Simulation summary

With DFT (r2SCAN), we obtain for delafossite AgInO2 (R-3m) (remark: without LO-TO splitting) a maximum zone-center phonon frequency (no LO-TO splitting) of 610 cm⁻¹. As measured, AgInO2 (R-3m) has a highest zone-centre phonon of 614 cm⁻¹ (3-layer polytype, powder, Raman). Calculations on aluminum phosphate (#4) (-3% equibiaxial strain in (010)) with DFT (PBE) yield an average volume per atom of 15.3 Å³/atom. Experimentally, unstrained AlPO4 (P3121) has a volume of 12.89 Å³/atom (diffraction). With optB86b-vdW, we obtain for WAl (#67) a density of electronic states g(E) within roughly 0.2 eV on either side of the Fermi level of 0.592 states/eV per atom and a ⟨v_F⟩ of 4.760 10⁵ m/s. With Stillinger-Weber (force field), we obtain for zinc-blende ZnS (+1% equibiaxial strain in (111)) an average volume per atom of 19.9 Å³/atom. Experiment gives unstrained ZnS (F-43m) a volume of 19.78 Å³/atom (diffraction).